GGA-PBE gives 2H-gallium(III) phosphide (+0.8% (101̄0) biaxial strain) a hole mass (harmonic mean over directions) of 0.235 m_e, an energy relative to the unstrained cell of 1.248 meV/atom and a mean in-plane stress, positive in tension of 1.349 GPa. As measured, unstrained GaP (sphalerite, F-43m) has a hole mass of 0.67 m_e.
GGA-PBEsol gives ordered In₀.₅Ga₀.₅N [P3m1, No. 156] an electron effective mass of 0.05 electron masses.
GGA-PBEsol predicts that Ta2NbN3 [P-6] (remark: doubtful) has a density of states within about 0.2 eV of the Fermi level of 0.106 states/eV per atom.
GGA-PBEsol predicts that Pt₆Ge₂Si [P6̄, No. 174] has a lowest optical phonon at the zone centre (negative if imaginary) of -30.10 cm⁻¹.
RPBE gives CsCl-type ZrRu (at 5 GPa) a density of states within about 0.2 eV of the Fermi level of 0.300 states/eV per atom and a mean Fermi velocity of 6.077 10⁵ m/s.
GGA-PBEsol predicts that CdMgTe2 [P3m1] (-1.6% biaxial strain in the (0001) plane) has a static dielectric constant of 9.3.
GGA-PBEsol gives ordered CdS₀.₅Se₀.₅ [C2/m, No. 12] a mean distance from the Cd site to its 6 nearest neighbours of 2.759 Å.
PET-OMat-S (machine-learned potential) predicts that CdZn₅S₃Se₃ [Cm, No. 8] has a lowest optical phonon at the zone centre (negative if imaginary) of 36.58 cm⁻¹.
GGA-PBE gives ordered Cd₀.₅Zn₀.₅Se₀.₅S₀.₅ [Pmm2, No. 25] (-3% (001) biaxial strain) a lowest optical phonon at the zone centre (negative if imaginary) of 57.18 cm⁻¹.
MACE-MPA-0 (machine-learned potential) gives KTi2CP [P4mm] an elastic constant C44 of 9.29 GPa.
SCAN gives Ti₃VO₆ [Pm, No. 6] a density of states within about 0.2 eV of the Fermi level of 0.295 states/eV per atom, a spin polarisation near the Fermi level of -30.02 % and a largest spin moment on one atom of 1.386 μB.
LAK predicts that IrAgCd₄Al₂ [R3m, No. 160] has a theoretical band gap of 0.00 eV.
GGA-PBEsol gives ordered CuIn₀.₅Ga₀.₅O₂ [P3̄m1, No. 164] a volume of 12.3 Å³ per atom.
PET-OMat-S (machine-learned potential) gives MnFePt6 [P4/mmm] a formation energy of -0.29 eV per atom.
GGA-PBE predicts that In₂GaAl₃N₆ [Cm, No. 8] (+1.5% (001) biaxial strain, out-of-plane dimension fixed) (remark: doubtful) has a hole mass (harmonic mean over directions) of 0.537 m_e.
r²SCAN gives Cu2ZnSnSe4 [I-42m] (+1.6% uniaxial strain along [100]) an energy relative to the unstrained cell of 0.793 meV/atom and a uniaxial stress, positive in tension of 0.731 GPa.
GGA-PBEsol predicts that PdAu2In3 [Cmmm] (-2% biaxial strain in the (100) plane) has a volume of 20.6 Å³ per atom.
PET-OMat-S (machine-learned potential) predicts that CoNiAl2 [Pmmm] has an energy relative to the P2/m order of 0.068 meV/atom.
HSE06@PBE predicts that AlGaO₃ [R3̄, No. 148] (+3% (0001) biaxial strain) has a theoretical smallest direct gap of 5.138 eV. In experiments on AlGaO3 (alloy, R-3c), the band gap is 6.45 eV (film, XPS energy-loss onset).
r²SCAN predicts that ordered AlP₀.₂₅As₀.₅Sb₀.₂₅ [R3m, No. 160] (remark: without LO-TO splitting) has a highest zone-center phonon of 432 cm⁻¹.
GGA-PBE gives rock-salt ZrC [Fm-3m] a density of states within about 0.2 eV of the Fermi level of 0.153 states/eV per atom, a mean Fermi velocity of 5.608 10⁵ m/s, a shear modulus (Hill average) of 162.3 GPa, a Young's modulus (Hill average) of 391.8 GPa, an elastic constant C11 of 460.6 GPa and an elastic constant C12 of 104.2 GPa. Experimentally, it has a shear modulus of 163.5 GPa (isotropic average), a Young's modulus of 407 GPa (cubic, 293 K, polycrystal average from single-crystal data), a C11 of 472 GPa (single crystal, 298 K, carbon-deficient, ZrC0.89 to ZrC0.94) and a C12 of 100 GPa (roughly, at room temperature, from phonon dispersion curves).
PET-OMat-S (machine-learned potential) predicts that manganese disulphide [Fd3̄m, No. 227] has a bulk modulus of 47 GPa. In the lab, MnS2 (hauerite, Pa-3) shows a bulk modulus of 76 GPa (powder, isothermal, static compression).
GGA-PBE predicts that HfVO₄ [Cmmm, No. 65] (-1.5% uniaxial strain parallel to [001]) has a magnetic moment of 0.17 μB per atom.
SevenNet-l3i5 (machine-learned potential) gives TiTaMoSi6 [P2] a bulk modulus of 176 GPa.
SCAN predicts that La2MnAlO6 [C2/m] (remark: doubtful: it includes the strain energy of another functional's geometry) has a formation energy of -3.38 eV per atom.
GGA-PBEsol predicts that ordered PbHf₀.₅Ti₀.₅O₃ [P4/mmm, No. 123] (at 15 GPa) has a change in volume of -6.765 %.
vdW-DF-cx gives LiZr2S4 [C2/m] (-3.6% biaxial strain in the (100) plane) a theoretical band gap of 0.00 eV.
PBE+D3(BJ) predicts that AlB₃N₃Sb [Pmm2, No. 25] has a volume of 18.1 Å³ per atom.
PBE+U gives LaGdW2N6 [Amm2] a lattice constant a of 3.873 Å, a lattice constant b of 7.795 Å and a lattice constant c of 8.822 Å.
RPBE gives GeSc₂Se₂Te₂ [Imm2, No. 44] (remark: doubtful) a hole mass (harmonic mean over directions) of 0.289 m_e.
PET-OMat-S (machine-learned potential) gives rock-salt TiN [Fm-3m] (-0.5% uniaxial strain along [001]) (remark: without LO-TO splitting) a highest zone-center phonon of 499 cm⁻¹.
GGA-PBE predicts that AgCuSn₂ [P6̄m2, No. 187] has a density of 7.880 g/cm³, a mean distance to the nearest neighbour of 2.693 Å, a lattice constant a of 4.297 Å, a lattice constant c of 10.77 Å and a mean distance from the Ag site to its 8 nearest neighbours of 2.861 Å.